CuAu-ordered GaAlN2 (P-4m2) by PBEsol on HSE06 bands + spin-orbit coupling → electron mobility at 300 K (mean over directions) 1100 cm²/(V s), electron mobility at 300 K (in the basal plane) 1175 cm²/(V s), electron mobility at 300 K (along c) 949.3 cm²/(V s), hole mobility at 300 K (mean over directions) 69.73 cm²/(V s), hole mobility at 300 K (in the basal plane) 74.39 cm²/(V s), hole mobility at 300 K (along c) 60.39 cm²/(V s) [experiment: Al0.5Ga0.5N (alloy, P63mc): electron mobility = 33.6 cm²/(V s) (film, doped, 1.4e+18 carriers per cm³, 295 K, Hall mobility, van der Pauw Hall effect), electron mobility = 74 cm²/(V s) (film, 4.4e+18 carriers per cm³, n-type, Si-In co-doped); Al0.5Ga0.5N (alloy, wurtzite, P63mc): hole mobility = 2.7 cm²/(V s) (film, 2.2e+17 carriers per cm³, p-type, Mg-doped, on AlN/sapphire template)]
SrCaSc₄O₈ (F4̄3m) by BLYP → calculated smallest direct gap 3.979 eV
Ba₂LaNbO₆ (C2/m), +1% strain applied along the [010] axis by r²SCAN (remark: without LO-TO splitting) → highest zone-center phonon frequency 761 cm⁻¹
Zr2VN3 (Amm2), on the lattice of Nb2VN3 by PBEsol → density of states within about 0.2 eV of the Fermi level 0.489 states/eV per atom, Drude plasma energy (mean over directions) 3.599 eV, resistivity times mean free path, ρλ (mean over directions) 13.47 10⁻¹⁶ Ω m²
Ge2Si3C3 (P3m1) by LDA → density of states within about 0.2 eV of the Fermi level 0.237 states/eV per atom
As₄SiS₈ (F4̄3m) by r²SCAN → static dielectric constant 27.7
Rb₂AuAgSe₂ (C2/m) by DD-r2SCANH → calculated smallest direct gap 3.337 eV
theta-Al2O3 (C2/m), +2.4% uniaxial strain along [100], other dimensions held by HSE06+BSE → refractive index at 589 nm with excitons 1.795 [experiment: unstrained Al2O3 (sapphire, R-3c): refractive index = 1.76 (visible)]
NbTa₂Mo (Fm3̄m), constrained to the NbW₂Mo lattice by HSE06 → calculated band gap 0.00 eV
MnCo₅Sb (P4/mmm) by PBEsol+SOC → largest orbital moment on one atom, in size 0.020 μB
HfPS (P4/nmm) by PBEsol → resistivity times mean free path, ρλ (in the basal plane) 10.86 10⁻¹⁶ Ω m², Poisson's ratio (Hill average) 0.304, longitudinal speed of sound in a polycrystal 5.103 km/s, transverse speed of sound in a polycrystal 2.707 km/s, elastic Debye temperature 356.9 K
cubic Laves phase NbCr₂, (001)-plane biaxial strain: +0.5% by r2SCAN+rVV10 → volume 13.7 Å³ per atom [experiment: unstrained NbCr2 (Fd-3m): volume = 14.13 Å³/atom (diffraction)]
BeAg₂I₄ (I4̄2m) by r²SCAN → volume 35.5 Å³ per atom
NbMoCN (R3m), under an applied pressure of 2.5 GPa by HSE06 → density of states within about 0.2 eV of the Fermi level 0.279 states/eV per atom, mean Fermi velocity 6.797 10⁵ m/s
PtGeTe (Pmn2₁) by PET-MAD-S 1.6 (machine-learned potential) → bulk modulus 107 GPa
NaGaSe₂O₈ (C2/m) by r²SCAN → mean distance from the Na site to its 6 nearest neighbours 2.469 Å